Calculations on tetragonal PbMoO4 (space group I41/amd) (constrained to the BaMoO4 lattice) with HSE06 yield a mean nearest-neighbor separation of 1.925 angstrom and a ⟨d⟩ from the Pb site to its 8 NNs of 2.776 angstrom.
Calculations on Cd4Zn2S3Te3 (space group P3m1) with r2SCAN yield a calculated E_g^dir of 0.568 eV.
With rev-vdW-DF2, we obtain for 1T-TiS2 (space group P-3m1) a compression modulus of 42 GPa. As measured, it has a bulk modulus of 45.9 GPa (by x-ray diffraction under pressure).
With GAM, we obtain for LiNbRuPb (space group F-43m) (remark: doubtful) a relative permittivity ε_r (electronic contribution, averaged over directions) of 30.83 and a static refractive index n(0) averaged over directions of 5.552.
Calculations on rhombohedral Pb4CaTe5 (space group R-3m) with evGW@r2SCAN yield a calculated E_gap of 1.39 eV.
With PBEsol, we obtain for cubic MnPtCuAl (space group F-43m) (tetrahedral magnetic structure) a calculated E_gap of 0.00 eV.
With HSE06, we obtain for rhombohedral In4BNP4 (space group R3m) ([0001] axis strained uniaxially by -3.6%) a calculated E_gap of 0.45 eV.
Calculations on hexagonal V2AlN (space group P63/mmc) with PBEsol (remark: without LO-TO splitting) yield a maximum zone-center phonon frequency (no LO-TO splitting) of 631 cm⁻¹.
Calculations on Si2CGe (space group Pmc21) (-0.5% biaxial strain in the (100) plane) with AM05 yield a N(E) within ~0.2 eV of E_F of 0.080 states/eV per atom, an elastic strain energy of 0.603 meV atom⁻¹ and an average of the two in-plane principal stresses (tension taken as positive) of -1.449 GPa.
Calculations on tetragonal Ti2WGe2 (space group P4/mbm) with PBEsol (remark: without LO-TO splitting) yield a maximum zone-center phonon frequency (no LO-TO splitting) of 346 cm⁻¹.
With r2SCAN, we obtain for monoclinic Ag2ZnSiSe2Te2 (space group C2) (remark: doubtful) a directionally averaged hole effective mass (harmonic mean) of 0.276 m0.
Calculations on W4C3 (space group R-3m) with r2SCAN yield a calculated E_gap of 0.00 eV.
With r2SCAN, we obtain for Ba2SiO2S2 (space group P21/m) an average volume per atom of 22.1 Å3/atom.
Calculations on Ca3SrNb2O9 (space group P-3m1) with optB86b-vdW yield a conduction-band effective mass of 0.70 m0.
With PBEsol+SOC, we obtain for trigonal Na2BaMnP2O8 (space group P-3m1) a net magnetization of 0.36 μ_B/atom.
Calculations on Mg3ZnSn2Si2O12 (space group P1) with PBEsol yield an average volume per atom of 11.2 Å3/atom.
With HSE06+D3, we obtain for C10H8As3O6Ta (space group C2) an average volume per atom of 14.0 Å3/atom.
Calculations on cubic LiHfRhGe (space group F-43m) with PBEsol yield a compression modulus of 153 GPa.
Calculations on Sc2AlNbO7 (space group C2/m) (C2/m order with 100% unlike pairs) with SevenNet-l3i5 (machine-learned potential) yield a compression modulus of 123 GPa.
Calculations on monoclinic Ge2Nb2O7 (space group C2/m) with r2SCAN yield a calculated E_g^dir of 2.418 eV.
Calculations on orthorhombic Tl3GaAlSb5 (space group Imm2) (+1.6% biaxial strain in (010), no Poisson relaxation) with OFR2 yield a N(E) within ~0.2 eV of E_F of 0.072 states/eV per atom.
With rVV10, we obtain for triclinic C7H6N4O (space group P-1) a ΔH_f of 0.04 eV/atom.
Calculations on cubic Sr3PbO4 (space group Pm-3m) with LDA (VWN) yield a conduction-band effective mass of 0.32 m0.
Calculations on orthorhombic perovskite BaTiO3 with HSE06 yield an average volume per atom of 12.9 Å3/atom. Measurements on BaTiO3 (Amm2) find a volume of 12.85 Å³/atom (diffraction).
Calculations on rhombohedral Rb2CaSe2O8 (space group R-3m) (biaxial ε_∥ = -2.25%, (0001) plane) with r2SCAN yield a conduction-band effective mass of 0.52 m0.
Calculations on orthorhombic TaNbAsO7F (space group Amm2) with HSE06 yield a calculated E_g^dir of 2.037 eV.
Calculations on cubic Hg2C (space group Fm-3m) with PBEsol yield a ΔH_f of 1.52 eV/atom.
Calculations on tetragonal Y4AuZn (space group P4/mmm) with PBEsol yield a unit-cell edge length a of 3.525 angstrom, a c of 12.27 angstrom, a D_calc of 6.734 g/cm^3 and a mean nearest-neighbor separation of 3.042 angstrom.
With HSE06, we obtain for trigonal Pb5SnS3Te3 (space group P3m1) ([0001] axis strained uniaxially by -2.4%) a unit-cell edge length a of 4.425 angstrom, a c of 21.00 angstrom, a D_calc of 7.619 g/cm^3, a mean nearest-neighbor separation of 3.074 angstrom, a shortest Sn nearest-neighbour distance of 2.945 angstrom and a longest Sn–X distance (X = first-shell neighbor) of 3.150 angstrom.
Calculations on orthorhombic ScNiC2 (space group Amm2) with PBEsol yield a D_calc of 5.113 g/cm^3, a mean nearest-neighbor separation of 1.770 angstrom, a unit-cell edge length a of 3.229 angstrom, a cell parameter along the b axis of 4.434 angstrom, a c of 5.792 angstrom and a ⟨d⟩ from the Ni site to its 4 NNs of 1.907 angstrom.
Calculations on tetragonal Mn3Ge (space group I4/mmm) with optB88-vdW (remark: doubtful: it includes the strain energy of another functional's geometry) yield a ΔH_f of -0.05 eV/atom.
With PBEsol, we obtain for orthorhombic Mn3Pt4Ni (space group Cmmm) ([100] axis strained uniaxially by +3.6%) (remark: doubtful) an elastic strain energy of 10.65 meV atom⁻¹.